Computed values

| Compound | Symmetry | Functional | Remark | Result | observed |
|---|---|---|---|---|---|
| α′-Ga2S3 | Cc | r2SCAN meta-GGA | - | phononic thermal conductivity κ_ph parallel to the crystallographic a axis at 300 K from the BTE at the r2SCAN level 7.93 W/m-K; b-axis lattice thermal conductivity at 300 K from the Boltzmann transport equation with r2SCAN 6.29 W/m-K; lattice thermal conductivity along the c axis at 300 K (BTE, r2SCAN) 10.66 W/m-K; Λ_50 at 300 K (phonon BTE, r2SCAN) 100.2 nm; r2SCAN-BTE orientationally averaged lattice thermal conductivity at 300 K in the isotopically pure limit 7.99 W/m-K; four-phonon (4ph) share of scattering among the phonons responsible for heat transport at 300 K from the Peierls–Boltzmann equation in r2SCAN 11.3 % | - |
| CrMgO4 | Cmcm | r2SCAN meta-GGA | - | phononic thermal conductivity κ_ph parallel to the crystallographic a axis at 300 K from the BTE at the r2SCAN level 13.33 W/m-K; b-axis lattice thermal conductivity at 300 K from the Boltzmann transport equation with r2SCAN 8.27 W/m-K; lattice thermal conductivity along the c axis at 300 K (BTE, r2SCAN) 7.33 W/m-K; Λ_50 at 300 K (phonon BTE, r2SCAN) 22.8 nm; r2SCAN-BTE orientationally averaged lattice thermal conductivity at 300 K in the isotopically pure limit 9.74 W/m-K; four-phonon (4ph) share of scattering among the phonons responsible for heat transport at 300 K from the Peierls–Boltzmann equation in r2SCAN 8.4 % | - |
| ZnAg2SiTe4 | I-4 | r2SCAN+rVV10 | - | phononic thermal conductivity κ_ph parallel to the crystallographic a axis at 300 K from the BTE at the r2SCAN level 1.15 W/m-K; b-axis lattice thermal conductivity at 300 K from the Boltzmann transport equation with r2SCAN 1.15 W/m-K; lattice thermal conductivity along the c axis at 300 K (BTE, r2SCAN) 1.00 W/m-K; Λ_50 at 300 K (phonon BTE, r2SCAN) 38.8 nm; r2SCAN-BTE orientationally averaged lattice thermal conductivity at 300 K in the isotopically pure limit 1.11 W/m-K; four-phonon (4ph) share of scattering among the phonons responsible for heat transport at 300 K from the Peierls–Boltzmann equation in r2SCAN 27.0 % | - |
| Ga4GeS4 | Pa-3 | r2SCAN meta-GGA | - | phononic thermal conductivity κ_ph parallel to the crystallographic a axis at 300 K from the BTE at the r2SCAN level 8.79 W/m-K; b-axis lattice thermal conductivity at 300 K from the Boltzmann transport equation with r2SCAN 8.79 W/m-K; lattice thermal conductivity along the c axis at 300 K (BTE, r2SCAN) 8.79 W/m-K; Λ_50 at 300 K (phonon BTE, r2SCAN) 332.8 nm; r2SCAN-BTE orientationally averaged lattice thermal conductivity at 300 K in the isotopically pure limit 8.89 W/m-K; four-phonon (4ph) share of scattering among the phonons responsible for heat transport at 300 K from the Peierls–Boltzmann equation in r2SCAN 3.8 % | - |
| InGeO3 | P-31m | r2SCAN meta-GGA | - | phononic thermal conductivity κ_ph parallel to the crystallographic a axis at 300 K from the BTE at the r2SCAN level 22.57 W/m-K; b-axis lattice thermal conductivity at 300 K from the Boltzmann transport equation with r2SCAN 22.57 W/m-K; lattice thermal conductivity along the c axis at 300 K (BTE, r2SCAN) 16.73 W/m-K; Λ_50 at 300 K (phonon BTE, r2SCAN) 218.3 nm; r2SCAN-BTE orientationally averaged lattice thermal conductivity at 300 K in the isotopically pure limit 20.82 W/m-K; four-phonon (4ph) share of scattering among the phonons responsible for heat transport at 300 K from the Peierls–Boltzmann equation in r2SCAN 5.3 % | - |
| In4ZnP4S | R3m | r2SCAN+rVV10 | - | phononic thermal conductivity κ_ph parallel to the crystallographic a axis at 300 K from the BTE at the r2SCAN level 11.58 W/m-K; b-axis lattice thermal conductivity at 300 K from the Boltzmann transport equation with r2SCAN 11.58 W/m-K; lattice thermal conductivity along the c axis at 300 K (BTE, r2SCAN) 12.68 W/m-K; Λ_50 at 300 K (phonon BTE, r2SCAN) 176.4 nm; r2SCAN-BTE orientationally averaged lattice thermal conductivity at 300 K in the isotopically pure limit 12.05 W/m-K; four-phonon (4ph) share of scattering among the phonons responsible for heat transport at 300 K from the Peierls–Boltzmann equation in r2SCAN 17.0 % | - |
| Cd2SeS | P3m1 | r2SCAN meta-GGA | - | phononic thermal conductivity κ_ph parallel to the crystallographic a axis at 300 K from the BTE at the r2SCAN level 8.22 W/m-K; b-axis lattice thermal conductivity at 300 K from the Boltzmann transport equation with r2SCAN 8.22 W/m-K; lattice thermal conductivity along the c axis at 300 K (BTE, r2SCAN) 8.12 W/m-K; Λ_50 at 300 K (phonon BTE, r2SCAN) 211.6 nm; r2SCAN-BTE orientationally averaged lattice thermal conductivity at 300 K in the isotopically pure limit 8.40 W/m-K; four-phonon (4ph) share of scattering among the phonons responsible for heat transport at 300 K from the Peierls–Boltzmann equation in r2SCAN 36.5 % | - |
| AgErTe2 | P-42_1m | r2SCAN+rVV10 | - | phononic thermal conductivity κ_ph parallel to the crystallographic a axis at 300 K from the BTE at the r2SCAN level 1.26 W/m-K; b-axis lattice thermal conductivity at 300 K from the Boltzmann transport equation with r2SCAN 1.26 W/m-K; lattice thermal conductivity along the c axis at 300 K (BTE, r2SCAN) 1.20 W/m-K; Λ_50 at 300 K (phonon BTE, r2SCAN) 32.6 nm; r2SCAN-BTE orientationally averaged lattice thermal conductivity at 300 K in the isotopically pure limit 1.24 W/m-K; four-phonon (4ph) share of scattering among the phonons responsible for heat transport at 300 K from the Peierls–Boltzmann equation in r2SCAN 12.0 % | - |
| AlLiTe2 | I-42d | r2SCAN+rVV10 | - | phononic thermal conductivity κ_ph parallel to the crystallographic a axis at 300 K from the BTE at the r2SCAN level 5.63 W/m-K; b-axis lattice thermal conductivity at 300 K from the Boltzmann transport equation with r2SCAN 5.63 W/m-K; lattice thermal conductivity along the c axis at 300 K (BTE, r2SCAN) 7.55 W/m-K; Λ_50 at 300 K (phonon BTE, r2SCAN) 78.2 nm; r2SCAN-BTE orientationally averaged lattice thermal conductivity at 300 K in the isotopically pure limit 6.54 W/m-K; four-phonon (4ph) share of scattering among the phonons responsible for heat transport at 300 K from the Peierls–Boltzmann equation in r2SCAN 15.2 % | - |
| SrMg2As2 | P-3m1 | r2SCAN meta-GGA | - | phononic thermal conductivity κ_ph parallel to the crystallographic a axis at 300 K from the BTE at the r2SCAN level 8.30 W/m-K; b-axis lattice thermal conductivity at 300 K from the Boltzmann transport equation with r2SCAN 8.30 W/m-K; lattice thermal conductivity along the c axis at 300 K (BTE, r2SCAN) 7.65 W/m-K; Λ_50 at 300 K (phonon BTE, r2SCAN) 37.5 nm; r2SCAN-BTE orientationally averaged lattice thermal conductivity at 300 K in the isotopically pure limit 8.18 W/m-K; r2SCAN four-phonon scattering fraction for heat-carrying modes at 300 K 8.1 % | - |
| GaZnAgSe3 | Cm | r2SCAN meta-GGA | - | phononic thermal conductivity κ_ph parallel to the crystallographic a axis at 300 K from the BTE at the r2SCAN level 1.91 W/m-K; b-axis lattice thermal conductivity at 300 K from the Boltzmann transport equation with r2SCAN 2.68 W/m-K; lattice thermal conductivity along the c axis at 300 K (BTE, r2SCAN) 1.89 W/m-K; Λ_50 at 300 K (phonon BTE, r2SCAN) 53.1 nm; r2SCAN-BTE orientationally averaged lattice thermal conductivity at 300 K in the isotopically pure limit 2.19 W/m-K; four-phonon (4ph) share of scattering among the phonons responsible for heat transport at 300 K from the Peierls–Boltzmann equation in r2SCAN 29.4 % | - |
| GaLu3O6 | R-3 | r2SCAN meta-GGA | - | phononic thermal conductivity κ_ph parallel to the crystallographic a axis at 300 K from the BTE at the r2SCAN level 11.49 W/m-K; b-axis lattice thermal conductivity at 300 K from the Boltzmann transport equation with r2SCAN 11.49 W/m-K; lattice thermal conductivity along the c axis at 300 K (BTE, r2SCAN) 9.72 W/m-K; Λ_50 at 300 K (phonon BTE, r2SCAN) 128.7 nm; r2SCAN-BTE orientationally averaged lattice thermal conductivity at 300 K in the isotopically pure limit 10.91 W/m-K; four-phonon (4ph) share of scattering among the phonons responsible for heat transport at 300 K from the Peierls–Boltzmann equation in r2SCAN 2.7 % | - |
| SrIn2As2 | P2/m | r2SCAN meta-GGA | - | phononic thermal conductivity κ_ph parallel to the crystallographic a axis at 300 K from the BTE at the r2SCAN level 2.54 W/m-K; b-axis lattice thermal conductivity at 300 K from the Boltzmann transport equation with r2SCAN 3.63 W/m-K; lattice thermal conductivity along the c axis at 300 K (BTE, r2SCAN) 2.35 W/m-K; Λ_50 at 300 K (phonon BTE, r2SCAN) 37.9 nm; r2SCAN-BTE orientationally averaged lattice thermal conductivity at 300 K in the isotopically pure limit 2.86 W/m-K; four-phonon (4ph) share of scattering among the phonons responsible for heat transport at 300 K from the Peierls–Boltzmann equation in r2SCAN 6.1 % | - |
| Ruddlesden-Popper ZrBa2O4 | I4/mmm | r2SCAN meta-GGA | - | phononic thermal conductivity κ_ph parallel to the crystallographic a axis at 300 K from the BTE at the r2SCAN level 3.93 W/m-K; b-axis lattice thermal conductivity at 300 K from the Boltzmann transport equation with r2SCAN 3.93 W/m-K; lattice thermal conductivity along the c axis at 300 K (BTE, r2SCAN) 2.98 W/m-K; Λ_50 at 300 K (phonon BTE, r2SCAN) 11.1 nm; r2SCAN-BTE orientationally averaged lattice thermal conductivity at 300 K in the isotopically pure limit 3.63 W/m-K; four-phonon (4ph) share of scattering among the phonons responsible for heat transport at 300 K from the Peierls–Boltzmann equation in r2SCAN 17.6 % | - |
| SiSe2 | P2_1/c | r2SCAN+rVV10 | - | phononic thermal conductivity κ_ph parallel to the crystallographic a axis at 300 K from the BTE at the r2SCAN level 0.63 W/m-K; b-axis lattice thermal conductivity at 300 K from the Boltzmann transport equation with r2SCAN 1.29 W/m-K; lattice thermal conductivity along the c axis at 300 K (BTE, r2SCAN) 1.72 W/m-K; Λ_50 at 300 K (phonon BTE, r2SCAN) 14.7 nm; r2SCAN-BTE orientationally averaged lattice thermal conductivity at 300 K in the isotopically pure limit 1.25 W/m-K; four-phonon (4ph) share of scattering among the phonons responsible for heat transport at 300 K from the Peierls–Boltzmann equation in r2SCAN 12.6 % | - |
| AlIn3O6 | R-3 | r2SCAN meta-GGA | - | phononic thermal conductivity κ_ph parallel to the crystallographic a axis at 300 K from the BTE at the r2SCAN level 13.62 W/m-K; b-axis lattice thermal conductivity at 300 K from the Boltzmann transport equation with r2SCAN 13.62 W/m-K; lattice thermal conductivity along the c axis at 300 K (BTE, r2SCAN) 11.24 W/m-K; Λ_50 at 300 K (phonon BTE, r2SCAN) 129.5 nm; r2SCAN-BTE orientationally averaged lattice thermal conductivity at 300 K in the isotopically pure limit 12.83 W/m-K; four-phonon (4ph) share of scattering among the phonons responsible for heat transport at 300 K from the Peierls–Boltzmann equation in r2SCAN 2.7 % | - |
| CdAs2 | I4_122 | r2SCAN+rVV10 | - | phononic thermal conductivity κ_ph parallel to the crystallographic a axis at 300 K from the BTE at the r2SCAN level 2.72 W/m-K; b-axis lattice thermal conductivity at 300 K from the Boltzmann transport equation with r2SCAN 2.72 W/m-K; lattice thermal conductivity along the c axis at 300 K (BTE, r2SCAN) 5.51 W/m-K; Λ_50 at 300 K (phonon BTE, r2SCAN) 62.6 nm; r2SCAN-BTE orientationally averaged lattice thermal conductivity at 300 K in the isotopically pure limit 3.67 W/m-K; four-phonon (4ph) share of scattering among the phonons responsible for heat transport at 300 K from the Peierls–Boltzmann equation in r2SCAN 11.4 % | - |
| CuHgSe2 | I-42d | r2SCAN meta-GGA | without scattering by electrons; metallic, and in good metals electrons carry most of the heat; the lattice part leaves out scattering by electrons, so may be too high | phononic thermal conductivity κ_ph parallel to the crystallographic a axis at 300 K from the BTE at the r2SCAN level 1.49 W/m-K; b-axis lattice thermal conductivity at 300 K from the Boltzmann transport equation with r2SCAN 1.49 W/m-K; lattice thermal conductivity along the c axis at 300 K (BTE, r2SCAN) 1.60 W/m-K; r2SCAN-BTE orientationally averaged lattice thermal conductivity at 300 K in the isotopically pure limit 1.53 W/m-K; max. principal κ_L (300 K, BTE, r2SCAN) 1.60 W/m-K | - |
| Al2TeSe2 | I4_1md | r2SCAN+rVV10 | - | phononic thermal conductivity κ_ph parallel to the crystallographic a axis at 300 K from the BTE at the r2SCAN level 3.68 W/m-K; b-axis lattice thermal conductivity at 300 K from the Boltzmann transport equation with r2SCAN 3.68 W/m-K; lattice thermal conductivity along the c axis at 300 K (BTE, r2SCAN) 3.97 W/m-K; Λ_50 at 300 K (phonon BTE, r2SCAN) 161.1 nm; r2SCAN-BTE orientationally averaged lattice thermal conductivity at 300 K in the isotopically pure limit 3.86 W/m-K; four-phonon (4ph) share of scattering among the phonons responsible for heat transport at 300 K from the Peierls–Boltzmann equation in r2SCAN 9.2 % | - |
| SnBeSb2 | I-42d | r2SCAN+rVV10 | - | phononic thermal conductivity κ_ph parallel to the crystallographic a axis at 300 K from the BTE at the r2SCAN level 21.05 W/m-K; b-axis lattice thermal conductivity at 300 K from the Boltzmann transport equation with r2SCAN 21.05 W/m-K; lattice thermal conductivity along the c axis at 300 K (BTE, r2SCAN) 18.41 W/m-K; Λ_50 at 300 K (phonon BTE, r2SCAN) 663.9 nm; r2SCAN-BTE orientationally averaged lattice thermal conductivity at 300 K in the isotopically pure limit 20.73 W/m-K; four-phonon (4ph) share of scattering among the phonons responsible for heat transport at 300 K from the Peierls–Boltzmann equation in r2SCAN 7.5 % | - |
| Mg4CdS5 | I-4m2 | r2SCAN meta-GGA | - | phononic thermal conductivity κ_ph parallel to the crystallographic a axis at 300 K from the BTE at the r2SCAN level 15.07 W/m-K; b-axis lattice thermal conductivity at 300 K from the Boltzmann transport equation with r2SCAN 15.07 W/m-K; lattice thermal conductivity along the c axis at 300 K (BTE, r2SCAN) 5.95 W/m-K; Λ_50 at 300 K (phonon BTE, r2SCAN) 37.2 nm; r2SCAN-BTE orientationally averaged lattice thermal conductivity at 300 K in the isotopically pure limit 12.52 W/m-K; four-phonon (4ph) share of scattering among the phonons responsible for heat transport at 300 K from the Peierls–Boltzmann equation in r2SCAN 12.8 % | - |
| orthorhombic BeSiN2 | Pna2_1 | r2SCAN meta-GGA | - | phononic thermal conductivity κ_ph parallel to the crystallographic a axis at 300 K from the BTE at the r2SCAN level 146.64 W/m-K; b-axis lattice thermal conductivity at 300 K from the Boltzmann transport equation with r2SCAN 140.83 W/m-K; lattice thermal conductivity along the c axis at 300 K (BTE, r2SCAN) 145.90 W/m-K; Λ_50 at 300 K (phonon BTE, r2SCAN) 192.7 nm; r2SCAN-BTE orientationally averaged lattice thermal conductivity at 300 K in the isotopically pure limit 149.78 W/m-K; four-phonon (4ph) share of scattering among the phonons responsible for heat transport at 300 K from the Peierls–Boltzmann equation in r2SCAN 1.8 % | - |
| half-Heusler BiPdNd | - | r2SCAN+rVV10 | - | phononic thermal conductivity κ_ph parallel to the crystallographic a axis at 300 K from the BTE at the r2SCAN level 5.25 W/m-K; b-axis lattice thermal conductivity at 300 K from the Boltzmann transport equation with r2SCAN 5.25 W/m-K; lattice thermal conductivity along the c axis at 300 K (BTE, r2SCAN) 5.25 W/m-K; Λ_50 at 300 K (phonon BTE, r2SCAN) 28.6 nm; r2SCAN-BTE orientationally averaged lattice thermal conductivity at 300 K in the isotopically pure limit 5.32 W/m-K; four-phonon (4ph) share of scattering among the phonons responsible for heat transport at 300 K from the Peierls–Boltzmann equation in r2SCAN 8.5 % | - |
| thortveitite (Sc2Si2O7) | C2/m | r2SCAN meta-GGA | - | phononic thermal conductivity κ_ph parallel to the crystallographic a axis at 300 K from the BTE at the r2SCAN level 9.82 W/m-K; b-axis lattice thermal conductivity at 300 K from the Boltzmann transport equation with r2SCAN 8.97 W/m-K; lattice thermal conductivity along the c axis at 300 K (BTE, r2SCAN) 9.84 W/m-K; Λ_50 at 300 K (phonon BTE, r2SCAN) 36.7 nm; r2SCAN-BTE orientationally averaged lattice thermal conductivity at 300 K in the isotopically pure limit 9.56 W/m-K; four-phonon (4ph) share of scattering among the phonons responsible for heat transport at 300 K from the Peierls–Boltzmann equation in r2SCAN 16.4 % | thermal conductivity 9.3 W/(m K) (polycrystal, 295 K, steady-state thermoreflectance) |